| Compound | Space group | System | lab value | Method | Remark | Result |
|---|---|---|---|---|---|---|
| SnPbMg$_{2}$Se$_{2}$Te$_{2}$ | P3m1 | -2% biaxial strain in the (0001) plane | - | HSE06 | - | lattice constant a 4.173 Å; lattice constant c 16.49 Å; density 5.260 g/cm³; mean distance to the nearest neighbour 2.744 Å; shortest distance from Mg to its first shell of neighbours 2.541 Å; longest distance from Mg to its first shell of neighbours 2.923 Å |
| V$_{2}$Re$_{2}$Mo$_{3}$ | C2/m | - | - | PET-MAD-S 1.6 (machine-learned potential) | - | formation energy -0.16 eV per atom |
| AuTaS$_{3}$ | Cmcm | at 8 GPa | - | OFR2 | - | density of states within about 0.2 eV of the Fermi level 0.048 states/eV per atom |
| Zr$_{6}$W | R-3 | - | - | PET-OMat-S (machine-learned potential) | - | volume 22.0 Å³ per atom |
| TiMoCN | R3m | on the lattice of ZrMoCN | - | r²SCAN | - | calculated band gap 0.00 eV |
| C$_{6}$H$_{4}$ClNO | P2$_{1}$ | - | - | r²SCAN+D3(BJ) | doubtful | lattice constant b 3.736 Å |
| B1 TlCl | - | -2% biaxial strain in the (110) plane | unstrained TlCl (Pm-3m): band gap 3.2 eV (single crystal, luminescence excitation spectra) | GW (G0W0 from r²SCAN) | - | calculated band gap 3.53 eV |
| Sn2SiPTe2 | P-4m2, tetragonal | - | - | HSE06 | - | density of states within about 0.2 eV of the Fermi level 0.447 states/eV per atom |
| C4H8N10O8 | P-1 | at 2 GPa | - | PET-OMat-S+D3(BJ) (machine-learned potential) | - | lowest optical phonon at the zone centre (negative if imaginary) 57.79 cm⁻¹ |
| zinc-blende Si$_{0.5}$Ge$_{0.5}$ | - | +2% uniaxial strain along [001] | Si0.5Ge0.5 (alloy, amorphous): optical gap 1.43 eV (film, hydrogenated a-Si,Ge:H, about 50 at.% Ge, magnetron sputtered, Tauc plot) | PBE0 | - | calculated band gap 1.63 eV |
| Sc$_{3}$Pd$_{2}$In$_{4}$ | P-6 | - | - | PET-OMAD-S (machine-learned potential) | - | volume 19.9 Å³ per atom |
| SrZrN$_{2}$ | R-3m | - | - | WC | doubtful: it includes the strain energy of another functional's geometry | formation energy -1.49 eV per atom |
| BaBi$_{2}$HfO$_{6}$ | R3 | - | - | r²SCAN | - | formation energy -2.38 eV per atom |
| Eu$_{2}$AgAuAs$_{2}$ | P-6m2 | - | - | HSE06 | - | magnetic moment 2.33 μB per atom |
| Ga$_{2}$GeTe$_{4}$ | I-4m2 | - | - | r²SCAN | - | volume 27.4 Å³ per atom |
| TiSn$_{4}$C$_{5}$ | P3m1 | - | - | PBEsol | - | hole mass (harmonic mean over directions) 0.453 m_e; median energy of the optical transitions 4.329 eV |
| Sr$_{3}$Cr$_{2}$O$_{8}$ | R-3m | +1.5% uniaxial strain along [0001], other dimensions held | - | PBEsol | - | density of states within about 0.4 eV of the Fermi level 0.383 states/eV per atom; spin polarisation near the Fermi level 97.83 %; energy relative to the unstrained cell 1.776 meV/atom; uniaxial stress, positive in tension 2.905 GPa |
| Ta$_{4}$ZnSnC$_{2}$ | P-6m2 | - | - | PET-OMAD-S (machine-learned potential) | without LO-TO splitting | highest zone-center phonon 670 cm⁻¹ |
| FeNi$_{4}$Zn$_{2}$Sn | P4/mmm | - | - | HSE06 | not the ground state; doubtful: it includes the strain energy of another functional's geometry | formation energy -0.21 eV per atom |
| BaYCu$_{2}$Pb$_{2}$ | P-3m1 | - | - | r²SCAN | - | density of states within about 0.2 eV of the Fermi level 0.426 states/eV per atom |
| ordered Hf$_{0.5}$Zr$_{0.5}$SeTe | C2/m | - | - | HSE06+D3(BJ) | - | density of states within about 0.2 eV of the Fermi level 0.088 states/eV per atom |
| WTa$_{2}$ | P-1 | - | - | EAM (force field) | - | volume 17.2 Å³ per atom |
| Hg$_{4}$Cd$_{3}$Se$_{2}$Te$_{5}$ | R3m | - | - | SOGGA | - | formation energy -0.23 eV per atom |
| MnFe$_{3}$PtNi | Pmm2 | - | - | HSE12 | - | density of states within about 0.2 eV of the Fermi level 0.218 states/eV per atom; spin polarisation near the Fermi level -17.81 %; largest spin moment on one atom 3.772 μB |